Computed values

In2TeSe in Cm
functional: r2SCAN
remark: doubtful: it includes the strain energy of another functional's geometry
energy relative to the Cm order with 48% unlike pairs: 7.784 meV/atom

W3MoSe8 in Pmm2, +3% biaxial strain in the (010) plane, other dimensions held
functional: rev-vdW-DF2
mean electron mass: 0.59 electron masses

cubic mercurous iodide in Fm-3m, no. 225
functional: LDA
volume: 29.9 Å³ per atom
experiment: HgI (I4/mmm): volume = 35.39 Å³/atom (diffraction)

TiWRuNi in P4mm
functional: PET-OMat-S (machine-learned potential)
lowest optical phonon at the zone centre (negative if imaginary): 136.6 cm⁻¹

rutile zinc fluoride in P4_2/mnm, no. 136, uniaxial ε_[001] = +3%, ε⊥ = 0
functional: PBEsol
theoretical band gap: 3.28 eV
experiment: unstrained ZnF2 (P42/mnm): band gap = 7.0 eV

6H-SiC in P63mc, started as P63mc
functional: PBE+D3(BJ)
energy relative to the P3m1 structure: -0.31 meV/atom

trigonal PbSbAsO6 in P-31c, no. 163, (0001) plane strained biaxially by +2.4%, remaining dimensions unchanged
functional: HSE06@PBE
theoretical band gap: 2.90 eV

GaTe, sheet
functional: PBEsol
electron affinity: 3.82 eV

SbAsF6 in Pm, +3.6% shear strain between [100] and [010]
functional: PBE+D3(BJ)
theoretical band gap: 4.71 eV

orthorhombic iron antimonate in F222, no. 22, under biaxial strain of +2.4% in the (100) plane
functional: PBE+U
largest spin moment on one atom: 4.226 μB

cubic Li6ZnCl8 in Fm-3m, no. 225
functional: PBE
remark: doubtful: it includes the strain energy of another functional's geometry
energy of formation: -1.68 eV per atom

cubic HfTi3N4 in Pm-3m, no. 221
functional: r2SCAN
volume: 10.1 Å³ per atom

KNbS3 in R3m
functional: r2SCAN
mean electron mass: 0.44 electron masses

WSiC2 in Cm
functional: LAK
density of states within about 0.4 eV of the Fermi level: 0.298 states/eV per atom

orthorhombic BaSrZr2O6 in Pmm2, no. 25
functional: r2SCAN
theoretical band gap: 3.81 eV

hexagonal chromium disilicide in P6_422, no. 181, under biaxial strain of -0.75% in the (0001) plane
functional: r2SCAN
energy relative to the unstrained cell: 1.963 meV/atom
mean in-plane stress, positive in tension: -3.675 GPa

orthorhombic LaTaN2O in Fmmm, no. 69, uniaxial ε_[010] = +2%, ε⊥ = 0
functional: PBE
remark: doubtful
mean electron mass: 0.29 electron masses

Th5Sn3 in P63/mcm
functional: r2SCAN
density: 10.04 g/cm³
mean distance to the nearest neighbour: 3.220 Å
lattice constant a: 9.452 Å
lattice constant c: 6.482 Å
mean distance from the Sn site to its 11 nearest neighbours: 3.450 Å
experiment: a = 9.332, c = 6.477 Å (diffraction)

rhombohedral Bi3SbTe6 in R3m, no. 160, under biaxial strain of -1% in the (0001) plane
functional: GFN1-xTB (tight binding)
volume: 30.0 Å³ per atom

trigonal WMoSe3Te in P3m1, no. 156
functional: PBE+D3(BJ)
volume: 20.8 Å³ per atom

orthorhombic TaWO5 in Amm2, no. 38, lattice parameters set to RuWO5 values
functional: PBEsol
density of states within about 0.2 eV of the Fermi level: 0.307 states/eV per atom

hexagonal magnesium selenide in P6_3mc, no. 186, lattice parameters set to MgS values
functional: PBE
static permittivity: 6.4

Nb2S3Te, freestanding sheet
functional: WC
density of states within about 0.2 eV of the Fermi level: 0.828 states/eV per atom

monoclinic Sr2SbVO6 in Pm, no. 6, uniaxial strain ε = -2% along [100]
functional: PBE
longest distance from Sr to its first shell of neighbours: 2.880 Å
mean transverse strain: 0.770 %